Simulation summary

| crystal | space group | case | theory | result | expt. |
|---|---|---|---|---|---|
| Al1 Hf2 Nb1 O8 | I-4m2, No. 119 | -2.4% (001) biaxial strain | DD-RSH-CAM | calculated smallest direct gap 5.141 eV; median energy of the optical transitions 11.41 eV | - |
| Al2 Hg1 Po4 | I-4, No. 82 | - | GAM | calculated smallest direct gap 0.155 eV | - |
| C10H18 | P21/c | at 1 GPa | SCC-DFTB+LJ (tight binding) | calculated smallest direct gap 11.88 eV | - |
| cadmium dolomite (Mg<sub>0.5</sub>Cd<sub>0.5</sub>CO<sub>3</sub>) | - | - | DFT-HSE06 | calculated smallest direct gap 6.463 eV | - |
| Cd4 Hg3 Se3 Te4 | R3m, No. 160 | - | DFT-HSE06 | calculated smallest direct gap 0.385 eV | - |
| zirconium(IV) selenide (ZrSe<sub>2</sub>) | R-3m, No. 166 | - | r²SCAN+D3(BJ) | calculated smallest direct gap 1.392 eV | ZrSe2 (P-3m1): smallest direct gap = 1.61 eV |
| Ba1 Na1 Se3 Y1 | Cmcm, No. 63 | - | evGW0@r²SCAN | calculated smallest direct gap 3.163 eV | - |
| Br2 Cl2 I2 Rb2 Te1 | C2/m, No. 12 | uniaxial ε_[010] = -4.5%, ε<sub>⊥</sub> = 0 | rVV10 | calculated smallest direct gap 2.097 eV | - |